- rhombohedral ordered GeS0.25Se0.5Te0.25 in R3m: GGA-PBE lattice constant a 3.995 Å, lattice constant c 41.47 Å
- triclinic Al3AsIn3P5 in P1: GGA-PBE lattice constant a 4.067 Å, lattice constant b 7.054 Å, lattice constant c 10.78 Å, density 3.799 g/cm³, mean distance to the nearest neighbour 2.441 Å, mean distance from Al to its 4 nearest neighbours 2.414 Å
- alpha-PbO2-type GeO2: r²SCAN lattice constant a 4.317 Å, lattice constant b 5.331 Å, lattice constant c 4.782 Å
- orthorhombic ordered Ge0.5Si0.5O2 in Cmmm, +1.6% (001) epitaxial strain, {001} in tetragonal indexing: GGA-PBE lattice constant a 6.224 Å, lattice constant b 6.301 Å, lattice constant c 2.777 Å
- CaF2-type Ga2Pt: r²SCAN lattice constant a 5.935 Å; vs experiment: a = 5.91 Å (C1 (fluorite or antifluorite type))
- CuAl in P-6m2, In substituting for Cu, 1 in 18: r²SCAN lattice constant a 2.780 Å, lattice constant c 4.090 Å, mean distance from the doped site to its 12 nearest neighbours 2.791 Å, change in volume per atom 3.275 %
- rhombohedral In2N5Sc2Y in R3m, Zr_Y defect, 1 out of 4: GGA-PBE lattice constant a 3.312 Å, lattice constant c 39.84 Å, mean distance from the doped site to its 6 nearest neighbours 2.289 Å, change in volume per atom -0.989 %
- monoclinic C5GeSi4Sn2 in Cm: r²SCAN lattice constant a 17.75 Å, lattice constant b 3.245 Å, lattice constant c 5.968 Å, β of the conventional cell 109.3 °
- orthorhombic As2B3P in Imm2, Se_As defect, 1 out of 10: r²SCAN lattice constant a 3.317 Å, lattice constant b 10.01 Å, lattice constant c 4.700 Å, mean distance from the doped site to its 4 nearest neighbours 2.119 Å, change in volume per atom 0.216 %
- orthorhombic Li7Sn2 in Cmmm: GGA-PBEsol lattice constant a 9.709 Å, lattice constant b 13.71 Å, lattice constant c 4.662 Å; vs experiment: a = 9.8, b = 13.8, c = 4.75 Å (diffraction, on the paper's own axes)
- orthorhombic AuCuSn2 in Pnnm: GGA-PBEsol lattice constant a 5.248 Å, lattice constant b 7.262 Å, lattice constant c 4.307 Å, density 10.08 g/cm³, mean distance to the nearest neighbour 2.675 Å, shortest distance between two atoms 2.624 Å
- HfTiSe4 in P-3m1, Cl substituting for Se (next to 3 Hf), 6.25% Cl: r²SCAN+D3(BJ) lattice constant a 3.631 Å, lattice constant c 12.22 Å, mean distance from the doped site to its 3 nearest neighbours 2.632 Å, change in volume per atom -1.028 %
- tetragonal Co3Ni4Pt in P4/mmm, Cu_Ni defect (next to 4 Co, 4 Ni and 4 Pt), 12.5% Cu-doped: GGA-PBEsol lattice constant a 2.527 Å, lattice constant c 14.00 Å, mean distance from the doped site to its 12 nearest neighbours 2.549 Å, change in volume per atom 0.570 %
- ilmenite-type LiNbO3, Na_Li defect, 1 out of 8: GGA-PBE lattice constant a 5.267 Å, lattice constant c 14.62 Å, mean distance from the doped site to its 6 nearest neighbours 2.334 Å, change in volume per atom 2.212 %
- monoclinic In2Ni3Sb2 in Cm, Co_Ni defect (next to 3 In, 2 Ni and 3 Sb), 6.67% Co-doped: GGA-PBE lattice constant a 12.39 Å, lattice constant b 4.065 Å, lattice constant c 5.293 Å, mean distance from the doped site to its 8 nearest neighbours 2.647 Å, change in volume per atom -0.085 %
- monoclinic O2SnSr in P21/m: GGA-PBEsol lattice constant a 5.451 Å, lattice constant b 4.314 Å, lattice constant c 7.289 Å, density 4.875 g/cm³, mean distance to the nearest neighbour 2.148 Å, β of the conventional cell 108.7 °